First-principles data

Crystal; Symmetry; Functional; Remark; Result; expt.
BaI4O12Pd; P1; PBE+D3; -; volume 16.6 Å³/atom; volume = 16.60 Å³/atom (293 K, diffraction)
rutile magnesium fluoride; P42/mnm; HSE06; without LO-TO splitting; highest zone-center phonon frequency 511 cm-1; highest zone-centre phonon = 515 cm⁻¹ (polarized Raman scattering at room temperature)
Cu2O2Sr; I41/amd; r2SCAN+D3; -; volume 14.3 Å³/atom; -
ScNi2; Fd-3m; LAK; -; lattice constant a 6.948 Å; a = 6.906 Å (diffraction)
Co2GaV; Fm-3m; PBEsol; -; lattice constant a 5.684 Å; a = 5.779 Å (Heusler)
BaHgSe2; Pmc21; r2SCAN0; -; "lattice constant a 4.389 Å; lattice constant b 15.014 Å; lattice constant c 7.673 Å"; a = 4.358, b = 14.881, c = 7.59 Å (153 K, diffraction, on the paper's own axes)
Cu2La; P6/mmm; r2SCAN+rVV10; -; volume 20.3 Å³/atom; volume = 20.76 Å³/atom (diffraction)
cotunnite-type lead bromide; -; HSE06; -; "lattice constant a 8.224 Å; lattice constant b 4.705 Å; lattice constant c 10.043 Å"; a = 8.068, b = 4.767, c = 9.466 Å (on the paper's own axes)
tetragonal tungsten disilicide; -; r2SCAN0; -; "isotropic shear modulus 230 GPa; isotropic Young's modulus 530 GPa; isotropic Poisson's ratio 0.153; elastic constant C11 498 GPa; elastic constant C12 126 GPa; elastic constant C13 103 GPa"; shear modulus = 204 GPa, Young's modulus = 468 GPa, Poisson's ratio = 0.14, C11 = 442.8 GPa, C12 = 121.7 GPa, C13 = 81 GPa
perovskite cesium calcium chloride; -; r2SCAN0; -; volume 31.6 Å³/atom; -
Ag2Sc; I4/mmm; r2SCAN; -; volume 18.6 Å³/atom; -
C14 Fe2Sc; P63/mmc; r2SCAN; -; "spin moment of Sc 0.73 μB; spin moment of Fe 2.49 μB"; -